DFT results

formula	symmetry	expt.	method	theoretical band gap [eV]
Zn4CdS5	I-4m2	Zn4CdS5 (alloy, F-43m): band gap 3.25 eV (film, 190 nm, optical absorption)	PBEsol0	3.5
CsAcSeS	P2/m	-	HISS	3.6